Calculated properties

ordered MgZr0.5Ti0.5 (P4mm) / DFT (PBEsol) / volume: 20.8 Å³/atom
BCl (P42/nmc), under 1 GPa pressure / PET-OMat-S+D3(BJ) (machine-learned potential) / volume: 19.9 Å³/atom; vs measured: BCl (P42/nmc) at ambient pressure: volume 22.29 Å³/atom (diffraction)
barium lanthanum selenide BaLa2Se3 (P-3m1) / PET-MAD-S 1.6 (machine-learned potential) / volume: 30.6 Å³/atom
Cs2MgGeCl6 (Fm-3m) / DFT (PBEsol) / volume: 27.1 Å³/atom